First-principles data

wurtzite ZnO [#186] was studied in DFT-PBEsol (remark: without LO-TO splitting), where its top zone-centre optical mode equals 531 1/cm. Experimentally, it has a highest zone-centre phonon of 551.7 cm⁻¹ (single crystal, 10 K, inelastic neutron scattering). ordered In<sub>0.5</sub>Ga<sub>0.5</sub>Sb [#156] (at 4.5 GPa) was studied in PET-OMAD-S (machine-learned potential) (remark: without LO-TO splitting), where its top zone-centre optical mode equals 222 1/cm. Within DFT (r2SCAN), Ba<sub>2</sub>LaNbO<sub>6</sub> [#12] (-1.2% biaxial strain in the (001) plane) (remark: without LO-TO splitting) is found to have a top zone-centre optical mode of 770 1/cm. Within DFT-PBE, ScCu<sub>2</sub>AlO<sub>4</sub> [#164] (remark: without LO-TO splitting) is found to have a top zone-centre optical mode of 732 1/cm. ordered KI<sub>0.5</sub>Br<sub>0.5</sub> [#123] was studied in PET-OMat-S (machine-learned potential) (remark: without LO-TO splitting), where its top zone-centre optical mode equals 120 1/cm. tiemannite (HgSe) (+4.5% biaxial strain in the (001) plane, other dimensions held) was studied in MACE-MPA-0 (machine-learned potential) (remark: without LO-TO splitting), where its top zone-centre optical mode equals 82 1/cm. As measured, unstrained HgSe (F-43m) has a highest zone-centre phonon of 133 cm⁻¹ (90 K, Raman scattering). Within WC, zinc-blende GaAs [F-43m] (-2% uniaxial strain along [001]) (remark: without LO-TO splitting) is found to have a top zone-centre optical mode of 269 1/cm. Measurements on unstrained GaAs (F-43m) find a highest zone-centre phonon of 267.5 cm⁻¹ (zone-centre TO phonon). Within DFT-PBE, a nanosheet of SnSc<sub>2</sub>Te<sub>4</sub> (remark: without LO-TO splitting) is found to have a top zone-centre optical mode of 228 1/cm. HfTa2C3 [I4/mmm] was studied in MACE-MPA-0 (machine-learned potential) (remark: without LO-TO splitting), where its top zone-centre optical mode equals 640 1/cm. Within MACE-MPA-0 (machine-learned potential), tetragonal La2CoO4 [I4/mmm] (remark: without LO-TO splitting) is found to have a top zone-centre optical mode of 542 1/cm. Within DFT-PBEsol, LaGa<sub>2</sub> [#191] (remark: without LO-TO splitting) is found to have a top zone-centre optical mode of 249 1/cm. Within DFT-PBE, a nanosheet of ordered W<sub>0.5</sub>Mo<sub>0.5</sub>SSe (+3.2% uniaxial strain along a shortest lattice vector) (remark: without LO-TO splitting) is found to have a top zone-centre optical mode of 395 1/cm. Within PET-MAD-S 1.6 (machine-learned potential), LaPt2GeSn [Pmm2] (remark: without LO-TO splitting) is found to have a top zone-centre optical mode of 208 1/cm. GeSnO4 [P63mc] (on the lattice of GeTiO4) was studied in DFT-PBEsol (remark: without LO-TO splitting), where its top zone-centre optical mode equals 1169 1/cm. Within PW91, rock-salt InN [Fm-3m] (on the lattice of ScN) (remark: without LO-TO splitting) is found to have a top zone-centre optical mode of 371 1/cm. Experimentally, InN (F-43m) has a highest zone-centre phonon of 457 cm⁻¹ (film, Raman scattering). A nanosheet of MoS<sub>2</sub> (+1.6% uniaxial strain in its plane, at right angles to a shortest lattice vector, other dimensions held) was studied in DFT-PBE (remark: without LO-TO splitting), where its top zone-centre optical mode equals 455 1/cm.